Computed values

Task: estimate the PET-OMat-S (machine-learned potential) result for VN (P6₃mc, hexagonal).
Answer: average volume per atom 11 Å³/atom
Experimentally, VN (Fm-3m) has a volume of 8.77 Å³/atom (diffraction).

Q: What does DFT (PBE) give for ordered Mg₀.₅Zn₀.₅F₂ (Cmmm, orthorhombic)?
A: The average volume per atom is 12 Å³/atom.